1. MoS2: monolayer MoS2 with 1 Cl, 1 N and 1 H added, and 1 S removed, structure 10de3e: PBEsol energy difference ΔE with respect to the starting configuration -5.56 eV
2. Li2TeO4 (space group P21/c, No. 14): the learned potential PET-MAD, at its own relaxed structure and not DFT's machine-learned force field energy above the hull of competing phases at MLFF-optimised geometries 23 meV per atom
3. RbKCuP (space group Pnma): r2SCAN+rVV10 mean atomic volume 27 A^3/atom
4. NaCuTe (space group P4/nmm, No. 129): DFT-HSE06 calculated smallest direct gap 1.74 eV
5. aluminum-doped 4H-SiC with a doping concentration of 10^17.8 cm⁻³, annealed at 1200 °C after growth at 2200 °C, an anion share of 1 and a hydrogen pressure of 10^−1 bar: r2SCAN (remark: hydrogen from H2 or its compound with the anion, whichever gives it the lower chemical potential) log₁₀(p/cm⁻³) 17.31, acceptor ionisation energy 0.160 eV, decimal logarithm of the compensation charge density in cm⁻³ 13.73, supersaturation Δμ -2.09 eV
6. BaSrZr2O6 (space group Fm-3m, No. 225): diffusion Monte Carlo on cohesion (with LDA's fixed nodes, against r2SCAN+rVV10) DMC correction to the cohesive energy -0.22 eV atom⁻¹
7. rock-salt NaF: DFT-r2SCAN mean atomic volume 12 A^3/atom; vs expt.: volume 12.44 Å³/atom (303 K, diffraction)
8. GdS (space group Fm-3m): DFT-r2SCAN calculated density 7.20 g cm⁻³, decomposition energy (negative if stable) -246 meV per atom, cohesive energy per atom 5.76 eV atom⁻¹, electronic DOS g(EF) 0.45 per eV per atom; vs expt.: density 7.26 g/cm³ (cubic), cohesive energy 266 kcal/mol (mass spectrometry)